compound  symmetry  experiment  method  result
SnGeSi  Cm  -  DFT-PBEsol  cell parameter a 13.71 Å; b-axis length 4.156 Å; c 5.891 Å; mass density 4.796 g/cm³; ⟨dNN⟩ 2.456 Å; angle between the a and c axes of the conventional cell 115.1 °
β-silicon nitride  -  Si3N4 (cubic spinel, Fd-3m): band gap 4.8 eV (powder, soft X-ray absorption and emission spectroscopy)  PBE0@PBE  computed bandgap 6.42 eV